DFT results

| Compound | Space group | System | Functional | Remark | Result | experiment |
|---|---|---|---|---|---|---|
| MgCdZn2S3Te | Pmm2 | superlattice with a 1 + 1 repeat | DFT-PBE | - | volume 24 Å³/atom | - |
| PtSSe | - | sheet, two layers, turned 180°, S over Pt | DFT-r2SCAN | doubtful | electron affinity 4.2 eV | - |
| MoTe2 | - | sheet, two layers, parallel, Te over a hollow | rev-vdW-DF2 | doubtful | ionization potential 5.0 eV | - |
| GdYO3 | P3m1 | - | RPBE | - | magnetic moment 1.4 μB/atom | - |
| MoO3 (molybdenum(VI) oxide) | P4/nmm | - | PET-MAD-S 1.6 (machine-learned potential) | - | volume 14 Å³/atom | MoO3 (Pnma): volume 12.69 Å³/atom (diffraction) |
| V2TaTiC4 | P2/m | superlattice with a 1 + 1 repeat | SevenNet-l3i5 (machine-learned potential) | - | formation energy -0.6 eV/atom | - |
| SnSe2 (tin(IV) selenide) | - | freestanding sheet, bilayer, 0° twist, Se atop Sn | DFT-r2SCAN | - | electron affinity 5.5 eV | - |
| InS | - | sheet, two layers, parallel, S over S | MS2 | - | ionization potential 6.4 eV | - |
| rhombohedral Bi | R-3m | - | DFT-PBEsol | - | computed band gap 0.0 eV | smallest direct gap 0.01 eV (semimetal, gap at L point, approximate) |
| ZrScRu6C2 | P4/mmm | superlattice with a 1 + 1 repeat | DFT-PBE | - | density 9.354 g/cm³; mean distance to the nearest neighbour 2.206 Å; lattice constant a 4.082 Å; lattice constant c 8.168 Å; mean distance from Zr to its 12 nearest neighbours 2.877 Å; mean distance from Sc to its 12 nearest neighbours 2.897 Å | - |
| FeNiB2 | Pmc21 | - | DFT-PBEsol | - | formation energy -0.4 eV/atom | - |
| Ge4SSeTe2 | Pm | - | rev-vdW-DF2 | - | formation energy -0.2 eV/atom | - |
| TiWSe4 | P-6m2 | - | DFT (LDA) | doubtful: it includes the strain energy of another functional's geometry | formation energy -0.8 eV/atom | - |
| MoSe2 (molybdenum diselenide) | - | freestanding sheet, two monolayers stacked with a 180° twist, selenium over hollow sites | DFT-PBE | - | ionization potential 5.2 eV | - |
| HfSi2C3 | P63mc | - | DFT-HSE06 | - | computed band gap 1.7 eV | - |
| HfZrTi2N2 | P21 | 2 + 2 superlattice | PET-MAD-S 1.6 (machine-learned potential) | - | volume 14 Å³/atom | - |